Calculated properties

Ga<sub>5</sub>P<sub>2</sub>As<sub>2</sub>Sb [#119], +3.6% biaxial strain in the (001) plane
functional: PBEsol
strain energy per atom: 19.00 meV per atom
direction-averaged in-plane stress σ<sub>ip</sub> (positive for tension): 3.644 GPa

KCsTe [#216]
functional: r2SCAN+D4
electron effective mass: 0.33 m_e

ZrHfO<sub>4</sub> [#11]
functional: PBEsol
cell parameter a: 6.286 Å
length of lattice vector b: 3.576 Å
lattice constant c: 6.288 Å
theoretical density: 8.380 g/cm³
nearest-neighbor distance averaged over all atoms: 2.066 Å
conventional unit-cell parameter β: 110.7 deg

cinnabar-type HgSe [P3221], +1% biaxial strain in the (0001) plane
functional: PBE+D3(BJ)
strain perpendicular to the (0001) plane: -0.835 %

Cr<sub>3</sub>Si [#223], at 8 GPa
functional: optB88-vdW
volume: 11.1 Å³/atom
expt.: Cr3Si (Pm-3n) at ambient pressure: volume = 11.81 Å³/atom (diffraction)

AgInTe2 [R3m], +0.8% biaxial strain in the (11-20) plane
functional: PBE
volume: 35.6 Å³/atom
expt.: unstrained AgInTe2 (I-42d): volume = 33.02 Å³/atom (diffraction)

PdNiMn<sub>2</sub> [#123]
functional: PBE
net magnetic moment μ: 0.00 μB/atom

β-SbO<sub>2</sub> [#15], +1.6% uniaxial strain along [001], other dimensions held
functional: PBEsol
harmonic average of the effective mass of holes over crystal directions: 1.327 m_e
strain energy per atom: 1.881 meV per atom
uniaxial stress (+ tensile, − compressive): 3.264 GPa